Computed values

[r2SCAN+rVV10] BaAuPuTe3 (Cmcm): Bader partial charge averaged over Ba sites = 1.41 e, Bader partial charge averaged over Au sites = -0.42 e, Bader partial charge averaged over Pu sites = 1.58 e, Bader partial charge averaged over Te sites = -0.86 e
[DFT (r2SCAN)] Rh2CoSn (I4/mmm, tetragonal): magnetic moment = 0.69 μB/atom [measured: saturation moment per atom 0.61 μB]